Calculations on HgZn4Te5 in No. 160 (uniaxially strained by +2% along [0001]) with SCAN yield a calculated lowest direct bandgap of 0.422 eV.
With HSE06+D3, we obtain for magnesium metagermanate (MgGeO3) in No. 11 (uniaxially strained by -3% along [010]) a calculated lowest direct bandgap of 5.532 eV, a m_h* (harmonic average over directions) of 2.908 m_0, a strain-induced change in total energy of 11.28 meV atom⁻¹ and a uniaxial tensile stress (negative in compression) of -9.780 GPa. Measurements on unstrained MgGeO3 (Pbca) find an optical gap of 5.68 eV (polycrystal, 295 K, diffuse reflectance).
Calculations on a sheet of WMo2S6 with GFN1-xTB (tight binding) yield a calculated lowest direct bandgap of 1.415 eV.
Calculations on SiGe in No. 156 with r2SCAN+rVV10 yield a calculated lowest direct bandgap of 0.995 eV.
Calculations on CaSn2Te3 in P-3m1 with HSE06 yield a calculated lowest direct bandgap of 1.028 eV and a median optical transition energy of 2.958 eV.
With HSE06+D3(BJ), we obtain for LuHI2 in No. 194 a calculated lowest direct bandgap of 4.033 eV.
Calculations on C14H8S2 in P21/c (at 4 GPa) with SCC-DFTB+LJ (tight binding) yield a calculated lowest direct bandgap of 2.556 eV.
With PBEsol, we obtain for Ti3Pt2NiSi3 in No. 156 (uniaxially strained by +2% along [11-20], zero transverse strain) a calculated lowest direct bandgap of 1.241 eV.
Calculations on MgCd4Se2Te3 in R3m with HSE06 yield a calculated lowest direct bandgap of 1.205 eV.
With r²SCAN, we obtain for CsY2TlTe4 in P-6m2 (+2.4% biaxial strain in the (0001) plane) a calculated lowest direct bandgap of 2.212 eV.
With r²SCAN, we obtain for Y3Si5N9O in Pbcm a calculated lowest direct bandgap of 3.466 eV.
Calculations on C3H9ClSi in P21/m (at 1 GPa) with DD-RSH-CAM yield a calculated lowest direct bandgap of 9.797 eV.
With GW (G0W0@PBEsol), we obtain for Ba2Si3O8 in P21 (-0.75% biaxial strain in the (001) plane) a calculated lowest direct bandgap of 6.744 eV.
Calculations on C2H4N2O2 in P21/c with GW (G0W0@HSE06) yield a calculated lowest direct bandgap of 6.734 eV.
With HSE06, we obtain for Cd8Mg2SeSTe8 in No. 1 a calculated lowest direct bandgap of 1.696 eV.
Calculations on KHSO3 in No. 2 with HSEsol yield a calculated lowest direct bandgap of 6.432 eV.